DFT results

According to HSE06, UAuSn (No. 194) has a N(E) within ~0.4 eV of EF of 0.524 states/eV per atom, a spin polarization near the Fermi level of 9.68 % and a maximum atom-resolved spin moment of 2.531 μB. In the lab, UAuSn (alloy, P63/mmc) shows an ordered moment of 1.1 μB (for U, neutron powder diffraction).

According to SCAN, La2CoPdGe4Si2 (P4mm) (1 + 1 superlattice) has a N(E) within ~0.4 eV of EF of 0.329 states/eV per atom.

At the BEEF-vdW level, ZrTaNbN (No. 99) (1:1 superlattice) shows a N(E) within ~0.4 eV of EF of 0.745 states/eV per atom.

At the r2SCAN+SOC level, HfZrTiAlN (No. 38) (1:1 superlattice) shows a N(E) within ~0.4 eV of EF of 0.515 states/eV per atom.

According to rSCAN, ScZrP2 (R-3m) has a N(E) within ~0.4 eV of EF of 0.348 states/eV per atom.

At the HSE06 level, TiMoCu (No. 129) shows a N(E) within ~0.4 eV of EF of 0.383 states/eV per atom.

At the r2SCAN+D3(BJ) level, Zr2Ti2TeSSe6 (No. 6) (2:2 superlattice) shows a N(E) within ~0.4 eV of EF of 0.301 states/eV per atom.

According to r²SCAN, NbWC2 (No. 25) (1:1 superlattice) has a N(E) within ~0.4 eV of EF of 0.558 states/eV per atom.

At the OFR2 level, SrNiSn (No. 12) shows a N(E) within ~0.4 eV of EF of 0.547 states/eV per atom.

At the PBEsol level, W3Ge (No. 223) shows a N(E) within ~0.4 eV of EF of 0.464 states/eV per atom.

At the TPSS level, MgAuB4 (P6/mmm) (2 + 2 superlattice) shows a N(E) within ~0.4 eV of EF of 0.266 states/eV per atom.

According to LDA, A15 Mo3Ga (No. 223) (remark: doubtful: the k-mesh, or the interpolation on it, may be too coarse) has a N(E) within ~0.4 eV of EF of 0.467 states/eV per atom.